hexagonal La2O3 (P-3m1), +2% biaxial strain in the (11-20) plane by DFT-PBEsol -> mean atomic volume 16.3 Å³/atom; vs experimental value: unstrained La2O3 (Ia-3): volume 18.62 Å³/atom (diffraction)
Magnéli phase V<sub>9</sub>O<sub>17</sub>, ε<sub>biax</sub> = +0.75% in the (001) plane by r²SCAN-L -> net magnetic moment μ 0.42 μB/atom
tetragonal Pb<sub>2</sub>SnZnTe<sub>4</sub> (P4/mmm, #123) by PET-MAD-S 1.6 (machine-learned potential) -> incompressibility 40 GPa
full-Heusler Co<sub>2</sub>FeAl by EAM (force field) -> mean atomic volume 12.2 Å³/atom
Pb4GaVO8 (Cmmm), at 2 GPa by DFT (r2SCAN) -> m<sub>h</sub>* (harmonic average over directions) 0.447 m_e
spinel CdAl2O4 (Fd-3m), at 4 GPa by GW (G0W0 from PBE) -> theoretical direct band gap 4.915 eV
monoclinic B<sub>6</sub>As<sub>5</sub>Sb (Cm, #8), ε<sub>biax</sub> = +1% in the (001) plane by DFT-PBEsol -> CBM effective mass 0.29 m_e
triclinic Ni<sub>2</sub>Pd<sub>2</sub>Au<sub>3</sub>In<sub>2</sub> (P1, #1), Cm ordered phase by DFT-PBEsol -> N(E) within ~0.4 eV of E<sub>F</sub> 0.561 states/eV per atom